Computed values

## CdPbAsCl (P3m1), at the lattice parameters of CdPbPCl
rev-vdW-DF2 results
electronic density of states near the Fermi level (within about 0.2 eV): 0.195 states/eV per atom

## ordered GeS0.5Se0.25Te0.25 (Pm)
DFT (LDA) results
computed minimum direct band gap: 0.234 eV

## tetrataenite (NiFe)
DFT-PBE results
electronic density of states near the Fermi level (within about 0.2 eV): 0.615 states/eV per atom
avg. Fermi velocity v_F: 4.612 10⁵ m/s
spin polarization ratio near the Fermi energy: -28.02 %
highest spin moment of any atom: 2.531 Bohr magnetons
lab value: Fe0.5Ni0.5 (alloy, Fm-3m): ordered moment = 2.6 μB (for Fe, neutron diffraction and magnetometry)

## ordered InTe0.25Se0.25S0.5 (P3m1), biaxial ε_∥ = -1.5%, (0001) plane
PBE+D3(BJ) results
strain energy: 3.119 meV atom⁻¹
average of the two in-plane principal stresses (tension taken as positive): -1.173 GPa

## Mo2GaC MAX phase (P63/mmc), -3.6% biaxial strain in the (11-20) plane
DFT-PBEsol results
volume per atom: 13 A^3/atom

## Pd3Al (Pm-3m), at the lattice parameters of Ni3Al
PET-OMat-S (machine-learned potential) results
lowest ω_opt(Γ) (< 0 if imaginary): 216.5 1/cm

## ordered Hf0.5Zr0.5 (P-6m2), biaxial ε_∥ = -3%, (0001) plane
DFT-PBEsol results
lattice parameter a: 3.074 Å
c-axis length: 5.193 Å
D_calc: 10.54 g/cm³
average nearest-neighbor distance: 3.074 Å
shortest Zr–X distance (X in the first shell): 3.074 Å
longest Zr bond length in the first coordination shell: 3.145 Å

## Ga3Al3As5Sb (Cm), biaxial ε_∥ = +2%, (001) plane
DFT (r2SCAN) results
longest Sb bond length in the first coordination shell: 2.644 Å
perpendicular strain ε_⊥ along the (001) normal: -0.894 %

## LiNbSe3 (R-3c), at 1 GPa
DFT-PBEsol results
electronic density of states near the Fermi level (within about 0.2 eV): 0.159 states/eV per atom

## ordered SnW0.5Mo0.5S4 (Pmm2)
DFT (r2SCAN) results
remark: doubtful: it includes the strain energy of another functional's geometry
formation energy from the elements: -0.3 eV/atom

## vacancy-ordered double perovskite cesium tellurium iodide
hybrid DFT (HSE06) results
computed bandgap: 2.1 eV
lab value: optical gap = 1.59 eV (approximate, UV-visible diffuse reflectance)

## stishovite (silica) (P42/mnm)
PBE+D3(BJ) results
computed minimum direct band gap: 5.168 eV
lab value: optical gap = 8.75 eV (single crystal, 290 K, optical absorption threshold)

## Ni3Cu3In2 (R-3m)
MACE-MPA-0 (machine-learned potential) results
remark: without LO-TO splitting
highest phonon wavenumber at q = 0 (without LO–TO splitting): 205 1/cm

## SnPtSe4, sheet, +2.4% uniaxial strain in its plane, at right angles to a shortest lattice vector, other dimensions held
PET-OMAD-S+D3(BJ) (machine-learned potential) results
lowest ω_opt(Γ) (< 0 if imaginary): 73.94 1/cm

## TiNbRu2 (Pmma)
DFT-PBE results
volume per atom: 15 A^3/atom

## ReSTe (P-6m2), external pressure of 8 GPa
PBE+D3(BJ) results
electronic density of states near the Fermi level (within about 0.2 eV): 0.781 states/eV per atom